Formula; Space group; Case; Method; Remark; Result; measured
Ba3Nb5O14N; Pc; -; r2SCANh; -; total magnetic moment per atom 0.00 μB/atom; -
La3GaO6; Cmc21; -; Boltzmann equation in r2SCAN; -; "coherence fraction κC/(κP + κC) at 300 K from r2SCAN BTE calculations 11.48 %; ratio of maximum to minimum directional lattice thermal conductivity at 300 K from the Boltzmann transport equation with the r2SCAN functional 1.65; r2SCAN phonon thermal conductivity κph in the direction of poorest heat conduction at 300 K 2.50 W/(m·K); average frequency-normalised phonon linewidth at 300 K (Boltzmann transport, r2SCAN) 2.58 %; average lattice thermal conductivity at 300 K from the Boltzmann transport equation with r2SCAN 3.23 W/(m·K)"; -
Na2InAlSn4; Cc; temperature: 900, bands: hse06, carriers: electrons, doping: 19; r2SCAN's bands fitted to HSE06's (with spin-orbit coupling); -; energy gap Eg of the band structure used, at the HSE06+SOC level 0.62 eV; -
Fe2CoNi5; I4/mmm; -; r²SCAN; -; "ρ 8.90 g/cc; energy relative to the most stable decomposition products 11 meV atom⁻¹; E_coh per atom 4.77 eV/atom; electronic DOS g(EF) 0.38 per eV per atom"; -
Zn4In3AlP4Te4; R3m; carriers: both; HSE06 with spin-orbit coupling where it matters, averaged at 300 K; -; direction-averaged hole mass from HSE06 0.35 m_e; -
magnesium scandium sulfide (MgSc2S4); Fd-3m; -; G₀W₀@r2SCAN, with spin-orbit coupling where it matters, at 300 K; -; electron DOS effective mass (G0W0) 0.54 m_e; -
CaMg2Ta6O11; P-3m1; temperature: 300; Boltzmann equation in PET-MAD, on a structure that the potential relaxed and DFT didn't; -; "mean lattice thermal conductivity κL at 300 K (BTE, machine learning potential) 10.68 W/(m·K); phonon thermal conductivity in the direction of highest conductivity at 300 K from Boltzmann transport calculations with an ML potential 11.13 W/(m·K); smallest eigenvalue of κ_lat (ML potential, phonon BTE, T = 300 K) 9.77 W/(m·K); κL anisotropy (max/min) at 300 K from the phonon BTE with an ML potential 1.14; directionally averaged lattice thermal conductivity κL of the isotopically pure crystal at 300 K from the phonon BTE with an ML potential 10.88 W/(m·K); phonon ⟨Γ/ω⟩ at 300 K (MLIP, BTE) 0.87 %"; -
K2SrV4O12; P4/nbm; -; r²SCAN; -; "shear elastic modulus 24 GPa; Young's modulus 62 GPa"; -
SbSe2; P-3m1; -; r2SCAN+rVV10; -; "energy relative to the most stable decomposition products 57 meV atom⁻¹; electronic DOS g(EF) 0.52 per eV per atom"; -
zinc telluride (ZnTe); -; -; r2SCAN+rVV10; -; "shear elastic modulus 25 GPa; Young's modulus 65 GPa"; shear modulus = 23.5 GPa, Young's modulus = 61.1 GPa
MgCdSi2As4; I-4; (110) surface; r²SCAN; -; surface energy σ 0.69 J m⁻²; -
GaGeAs; P4_12_12; -; r2SCANh; -; atomic volume 23.5 Å³ per atom; -
TiNbO4; P21212; (102) surface; r²SCAN; -; workfunction 4.39 eV; -
Ni4MnO5; R-3m; temperature: 300, grain: 20; Boltzmann equation in the hybrid HSE06; without scattering by spins; "average κL at 300 K (HSE06, BTE) 20.52 W/(m·K); HSE06 Boltzmann-transport lattice thermal conductivity κl along the poorest-conducting direction at 300 K 20.29 W/(m·K); max-to-min anisotropy ratio of the phonon thermal conductivity at 300 K from HSE06 BTE calculations 1.03; HSE06 mean lattice thermal conductivity κ_lat at 300 K including boundary scattering in 20 nm grains 7.6 W/(m·K)"; -
Mg4As2Te; Fd-3m; -; HSEsol; without LO-TO splitting; top zone-centre optical mode 342 cm⁻¹; -
GeTe3O8; Ia-3; -; r²SCAN; -; "energy separation to the next conduction band at the CBM 0.19 eV; minimum VB1–VB2 splitting over states near the VBM 0.00 eV; lowest hole effective mass in any crystal direction 6.60 m_e; hole effective mass in the heaviest direction 6.60 m_e; depth of the highest opposite-spin valence state below the valence band maximum 0.00 eV; VB1–VB2 splitting at the VBM 0.05 eV"; -
InGa5N6; Pmc2_1; -; r²SCAN; -; atomic volume 12.0 Å³ per atom; -
NaInS2; R-3m; -; r²SCAN; without LO-TO splitting; top zone-centre optical mode 292 cm⁻¹; NaInS2 (rhombohedral layered, R-3m): highest zone-centre phonon = 293 cm⁻¹ (film, 300 K, Raman)
Ba3LaZr2Ti2N8; Pm; -; r2SCAN+rVV10; -; total magnetic moment per atom 0.00 μB/atom; -
Hg2SnSe4; I-4; -; DD-RSH-CAM with spin-orbit coupling; -; computed energy by which the lowest direct gap exceeds the band gap with the DD-RSH-CAM functional 0.00 eV; -
BaSrAg2O4; P4/mmm; -; r2SCAN, for the best-conducting or the mean polarisation; -; "interband onset energy (interband ε₂ = 1, best-conducting or average polarisation) 1.80 eV; energy ħω_pl of the lowest plasma resonance (highest-conductivity or mean polarisation) 2.38 eV"; -
Fe3Co2Ir3; P4/mmm; -; r²SCAN; -; "ρ 14.21 g/cc; E_coh per atom 5.70 eV/atom; electronic DOS g(EF) 0.611 per eV per atom"; -
La2MgSi2S2; R-3m; -; GGA-PBEsol; -; atomic volume 21.2 Å³ per atom; -
ZrI2; P63/mmc; -; r2SCAN+rVV10; -; "ρ 6.19 g/cc; energy relative to the most stable decomposition products 22 meV atom⁻¹; E_coh per atom 3.99 eV/atom"; -